Simulation summary

Al incorporated on the Zn sublattice (AlZn) in zinc diarsenide in P4_32_12, tetragonal (1/16 substitution) was studied in LDA, where its theoretical width of the largest electronic gap close to EF equals 0.804 eV and its theoretical energy gap between occupied and unoccupied states equals 0.000 eV. In the lab, undoped ZnAs2 (monoclinic, P21/c) shows a band gap of 1.05 eV (exciton optical spectroscopy).